Within DFT (PBE), AuBiSeTe [P3m1] (at 2 GPa) is found to have an average volume per atom of 31.0 Å³/atom.
ordered Zr$_{0.2}$Ti$_{0.8}$N [I4/m, No. 87] (-1.5% uniaxial strain along [100]) was studied in MACE-MPA-0 (machine-learned potential), where its average volume per atom equals 10.1 Å³/atom.
Within PET-OMAD-S (machine-learned potential), SnPtS$_{2}$Te$_{2}$ [P2/m, No. 10] (-0.75% biaxial strain in the (001) plane) is found to have an average volume per atom of 23.4 Å³/atom.
ordered Hf$_{0.25}$Zr$_{0.75}$O$_{2}$ [P-4m2, No. 115] (+1.5% biaxial strain in the (001) plane) was studied in SevenNet-0 (machine-learned potential), where its average volume per atom equals 11.9 Å³/atom.
Within MACE-MPA-0 (machine-learned potential), Ba$_{2}$SrHfTi$_{2}$O$_{9}$ [Cmmm, No. 65] (-2% biaxial strain in the (001) plane) is found to have an average volume per atom of 13.1 Å³/atom.
EuNd$_{2}$Zn$_{11}$ [Immm, No. 71] was studied in PBE+U, where its average volume per atom equals 19.3 Å³/atom.
Within MACE-MPA-0 (machine-learned potential), ScTaO$_{4}$ [Cmc2$_{1}$, No. 36] is found to have an average volume per atom of 13.0 Å³/atom.
Within PBE+D3(BJ), VPtSe2Te2 [P2/m] is found to have an average volume per atom of 22.4 Å³/atom.
HfWSiPd [Pmmm] was studied in r2SCAN meta-GGA, where its average volume per atom equals 15.8 Å³/atom.
Ge$_{3}$Si$_{11}$ [R3m, No. 160] (+1% uniaxial strain along [0001]) was studied in GFN1-xTB (tight binding), where its average volume per atom equals 22.5 Å³/atom.
Al$_{4}$GaB$_{7}$N$_{12}$ [P3m1, No. 156] was studied in PET-OMat-S (machine-learned potential), where its average volume per atom equals 8.0 Å³/atom.
Within DFT (PBE), In$_{5}$Ga$_{2}$P$_{4}$As$_{3}$ [R3m, No. 160] (+1% biaxial strain in the (11-20) plane) is found to have an average volume per atom of 26.5 Å³/atom.
ordered Ta$_{0.5}$Nb$_{0.5}$Ru$_{3}$ [P4/mmm, No. 123] (-0.75% uniaxial strain along [100]) was studied in DFT (PBEsol), where its average volume per atom equals 14.3 Å³/atom.
InGaAsSb [Cm, No. 8] (+3% biaxial strain in the (010) plane) was studied in DFT (PBE), where its average volume per atom equals 31.1 Å³/atom.
Cd5S2Se2Te [I-4m2] (-4.5% uniaxial strain along [001]) was studied in r2SCAN meta-GGA, where its average volume per atom equals 28.3 Å³/atom.
WTa$_{3}$SeTe$_{7}$ [Pm, No. 6] was studied in rev-vdW-DF2, where its average volume per atom equals 25.6 Å³/atom.
Within r2SCAN meta-GGA, Pb2SnTiO6 [Fm-3m] is found to have an average volume per atom of 12.9 Å³/atom.
InAlAsSb [Pm, No. 6] was studied in DFT (PBEsol), where its average volume per atom equals 28.6 Å³/atom.
NaYSn$_{2}$O$_{6}$ [P4/mmm, No. 123] was studied in SevenNet-l3i5 (machine-learned potential), where its average volume per atom equals 13.2 Å³/atom.
CdPbSSe [R3m, No. 160] (+2% biaxial strain in the (10-10) plane) was studied in PET-OMAD-S (machine-learned potential), where its average volume per atom equals 24.3 Å³/atom.
Within DFT (PBE), ordered Ge$_{0.5}$Si$_{1.5}$C$_{3}$ [Cm, No. 8] (-2.4% biaxial strain in the (010) plane) is found to have an average volume per atom of 9.7 Å³/atom.
ZrCu$_{3}$O$_{4}$ [P2/m, No. 10] (at 1.5 GPa) was studied in PET-OMat-S (machine-learned potential), where its average volume per atom equals 12.8 Å³/atom.
SiGe$_{2}$N$_{4}$ [P2$_{1}$/m, No. 11] was studied in r2SCAN meta-GGA, where its average volume per atom equals 11.7 Å³/atom.
Zr2WMoS8 [Pm] (+2% biaxial strain in the (001) plane) was studied in PBE+D3(BJ), where its average volume per atom equals 19.5 Å³/atom.
BiSb$_{3}$Se$_{3}$Te$_{3}$ [R3m, No. 160] was studied in PBE+D3(BJ), where its average volume per atom equals 29.2 Å³/atom.
Within SevenNet-0 (machine-learned potential), LiHS [Pmc2$_{1}$, No. 26] is found to have an average volume per atom of 16.1 Å³/atom. Measurements on it find a volume of 15.81 Å³/atom (diffraction).
Within DFT (PBE), Sr$_{3}$Au$_{2}$ [R-3, No. 148] is found to have an average volume per atom of 33.9 Å³/atom. Experimentally, it has a volume of 32.59 Å³/atom (diffraction).
Ta2O5 [Cmmm] was studied in PET-MAD-S 1.6 (machine-learned potential), where its average volume per atom equals 13.8 Å³/atom. Experiment gives Ta2O5 (Pmmm) a volume of 12.73 Å³/atom (diffraction).
La$_{2}$TaNbO$_{8}$ [P2, No. 3] (+0.5% uniaxial strain along [001]) was studied in MACE-MPA-0+D3(BJ) (machine-learned potential), where its average volume per atom equals 13.8 Å³/atom.
Within PET-OMat-S (machine-learned potential), NaAg$_{4}$Sb$_{2}$ [R-3m, No. 166] (-1.5% uniaxial strain along [1-100]) is found to have an average volume per atom of 23.5 Å³/atom.
RhCuAl$_{2}$ [P4mm, No. 99] (-1% biaxial strain in the (001) plane) was studied in BLYP, where its average volume per atom equals 14.6 Å³/atom.
Within PBE+D3(BJ), CaMg [R-3m, No. 166] (R-3m order) is found to have an average volume per atom of 32.5 Å³/atom.